Computed values

Compound, Symmetry, Case, Functional, Remark, Result, measured
Zr₃O₂, R-3c, -, r²SCAN, -, mean atomic volume 14 A^3/atom, -
Fe₅Pt₃, P4/mmm, -, r²SCAN, -, largest atomic magnetic moment 3.18 μ_B; magnetization 1.75 T; absolute value of the spin polarization at E_F 66 %; ferromagnetic stabilization energy relative to the lowest competing magnetic order 23 meV per magnetic atom, -
(11-21)-oriented CaCu5-type YCu₅ surface, -, -, r²SCAN, -, workfunction 3.9 eV, -
sodium bismuthate (NaBiO₃), Pnma, -, r2SCAN+rVV10, -, mean atomic volume 13 A^3/atom, NaBiO3 (R-3): volume 14.31 Å³/atom (diffraction)
(1 0 0)-oriented SrCu₂O₂ surface, I4₁/amd, -, r2SCAN+U, may be polar, surface energy σ 1.0 J/m^2, -
tantalum disilicide (TaSi₂), I4/mmm, -, r²SCAN, -, "root-mean-square Fermi speed ⟨v_F²⟩^(1/2) 8.70 10⁵ m/s; ħω_p,a 6.24 eV; plasma energy along the b direction 6.24 eV; ω_p,c 5.10 eV", -
(2 1 0)-oriented ε-iron monosilicide surface, P2₁3, no spin, GGA-PBEsol, -, surface energy σ 3.0 J/m^2, -
Y₃Hf₂N₄, P-3m1, -, "r2SCAN, from the optical spectrum", -, intraband plasma frequency 2.90 eV, -